WC gives a neutral N vacancy (V<sub>N</sub>) (site 2 of 2) in beta-germanium nitride (P6<sub>3</sub>/m) (28-site supercell, μ_N at the N-rich limit) (remark: doubtful: it includes the strain energy of another functional's geometry) an E<sub>f</sub> of 2.9 eV.
DFT (PBE) predicts that a neutral Ge vacancy (site 4 of 9) in Ge3Si (P3m1) (36-atom cell) (remark: doubtful: the moment doesn't fit the electron count, so bands are partly filled on this k-mesh) has a total magnetization of the cell of 0.586 μB and a highest spin magnetic moment among all atomic sites of 0.078 μB.
MACE-MPA-0 (machine-learned potential) predicts that the (010) face of strontium sulfite (P2<sub>1</sub>/m) (film 7.9 angstroms in thickness) has a specific surface energy of 0.5 J/m2.
WC predicts that a Ge-on-Ga substitution (Ge<sub>Ga</sub>) (next to 4 Sb) in AlGa<sub>2</sub>AsSb<sub>2</sub> (P2<sub>1</sub>) (substituted fraction x = 1/8) (remark: doubtful: it includes the strain energy of another functional's geometry) has a substitution energy of 0.8 eV.
revPBE+SOC gives a (010) film of WMoSi4 (about 8 Å thick ({001} on the underlying tetragonal axes), with Ge for the outermost Si) (remark: doubtful) a density of states within about 0.2 eV of the Fermi energy of 0.580 states/eV per atom.
PET-OMat-S (machine-learned potential) gives hexagonal SnPt a V/N of 21 Å^3/atom. Measurements on it find a volume of 19.91 Å³/atom (diffraction).
DFT (PBE) gives the (110) face of ZrHfN<sub>2</sub> (P4/mmm) (film 4.6 angstroms in thickness) a density of states within about 0.2 eV of the Fermi energy of 0.626 states/eV per atom.
PET-MAD-S 1.6 (machine-learned potential) gives monoclinic SrHfRu$_4$Si$_4$ (C2/m) a Hill shear modulus of 72.13 GPa and a Hill Young's modulus E<sub>H</sub> of 186.6 GPa.
DFT (PBEsol) predicts that Si substituting for As (site 1 of 2) in Rb3As5O9 (P31m) (1 in 10) has a total magnetization of the cell of 1 μB and a highest spin magnetic moment among all atomic sites of 0.085 μB.
r²SCAN+rVV10 gives a neutral Si vacancy (V<sub>Si</sub>) (site 2 of 2) in Hf<sub>2</sub>SnZrSi<sub>4</sub>O<sub>16</sub> (Immm) (24-atom supercell, elemental reference states) an E<sub>f</sub> of 13.3 eV.
DFT (PBE) gives Zr<sub>2</sub>HfO<sub>6</sub> (C2) (remark: doubtful: it includes the strain energy of another functional's geometry) a formation enthalpy of -3.2 eV atom⁻¹.
PW91 gives the (11-20) face of In<sub>2</sub>NP (P3m1) (film 9.7 angstroms in thickness) a calculated band gap of 0.4 eV.
DFT (PBE) predicts that the (11-20) face of HfCaO<sub>2</sub>F<sub>2</sub> (R3m) (film 7.4 angstroms in thickness) has a specific surface energy of 0.7 J/m2.
DFT (PBEsol) predicts that the (010) face of orthorhombic palladium monogermanide (film 7.2 angstroms in thickness) has an average distance from each atom to its closest neighbor of 2.454 Å, a film thickness t from the outermost nuclear positions of 5.265 Å and a shortest interatomic contact of 2.433 Å.
DFT (PBEsol) predicts that Fe<sub>2</sub>GeSi (P-6m2) has a unit cell dimension a of 4.868 Å, a length of lattice vector c of 7.689 Å, a mass per unit volume of 6.706 g/cm³, an average distance from each atom to its closest neighbor of 2.377 Å and an average nearest-neighbor distance around Ge (CN = 6) of 2.425 Å.
HSE06@PBE gives a two-dimensional crystal of W<sub>2</sub>S<sub>3</sub>Se (Cm) (1-layer slab) an ionization potential of 5.7 eV.
DFT (PBE) gives GaAlSb<sub>2</sub> (P-4m2) a V/N of 30 Å^3/atom.
PET-OMat-S (machine-learned potential) gives PtNiAs<sub>4</sub> (P2<sub>1</sub>/c) a formation enthalpy of -0.4 eV atom⁻¹.
DFT (PBE) predicts that the (010) face of TiHfS<sub>4</sub> (Pc) (film 12.4 angstroms in thickness) has an ionization potential of 6.2 eV.
DFT (LDA) gives a two-dimensional crystal of Ge<sub>2</sub>AsP (Cm) (thickness of 2 layers) (remark: doubtful) an electron affinity χ of 4.4 eV.
DFT (PBEsol) predicts that a Zr-on-Ta substitution (Zr<sub>Ta</sub>) in NbTaLi<sub>2</sub>O<sub>6</sub> (R3) (substituted fraction x = 1/4) (remark: doubtful) has a substitution energy of 1.5 eV.
DFT (LDA) gives a neutral Mo vacancy in WMoS4 (P-6m2) (24-atom cell, from the pure elements) (remark: doubtful: it includes the strain energy of another functional's geometry) an E<sub>f</sub> of 7.1 eV.
DFT (PBEsol) gives a N-on-O substitution (N<sub>O</sub>) (site 2 of 6) in ZrHf<sub>3</sub>O<sub>8</sub> (Pmm2) (6.25% N doping) a unit cell dimension a of 3.572 Å, a lattice parameter b of 7.238 Å, a length of lattice vector c of 5.132 Å, an average distance from the dopant site to its 2 nearest neighbors of 2.079 Å and a ΔV/V (per-atom volumes) of 0.646 %.
DFT (LDA) predicts that the (101) face of dizirconium silicide (I4/mcm) (film 10.3 angstroms in thickness) (remark: doubtful: it includes the strain energy of another functional's geometry) has a specific surface energy of 2.3 J/m2.
SevenNet-0 (machine-learned potential) gives the (010) face of Fe<sub>2</sub>Sr<sub>3</sub>O<sub>5</sub> (Immm) (film 7.6 angstroms in thickness) a specific surface energy of 0.8 J/m2.
DFT (PBEsol) predicts that a Cl-on-O substitution (Cl<sub>O</sub>) (site 1 of 2) in Al<sub>3</sub>GaO<sub>6</sub> (R3) (substituted fraction x = 1/24) has a substitution energy of 7.3 eV.
PET-OMat-S (machine-learned potential) predicts that a neutral Cl vacancy (V<sub>Cl</sub>) in a sheet of cadmium chloride (36-site supercell, μ_Cd at the Cd-rich limit) has an E<sub>f</sub> of 1.0 eV.
DFT (r2SCAN) predicts that the (11-20) face of AlY<sub>3</sub>N<sub>4</sub> (R-3m) (film 5.0 angstroms in thickness) has an electron affinity χ of 2.6 eV.
rev-vdW-DF2 gives a two-dimensional crystal of WSeTe (P6<sub>3</sub>mc) (thickness of 3 layers) an average distance from each atom to its closest neighbor of 2.616 Å, a separation of the outermost nuclei along the surface normal of 17.12 Å and an average spacing between neighboring layers of 6.805 Å.
DFT (r2SCAN) predicts that AlGa<sub>5</sub>As<sub>4</sub>Sb<sub>2</sub> (P1) has a unit cell dimension a of 4.124 Å, a lattice parameter b of 7.142 Å and a length of lattice vector c of 10.89 Å.
PET-MAD-S 1.6 (machine-learned potential) predicts that AgAuCu2Al8 (C222) (remark: doubtful: the cell and its end members may not have kept one structure) has a ΔH<sub>mix</sub> relative to AuCuAl<sub>4</sub> (Cmme) and AgCuAl<sub>4</sub> (Cmme) of -4.222 meV/atom.
SevenNet-0 (machine-learned potential) predicts that the (10-10) face of hafnium nitride (P6<sub>3</sub>/mmc) (film 8.1 angstroms in thickness) has a specific surface energy of 2.0 J/m2.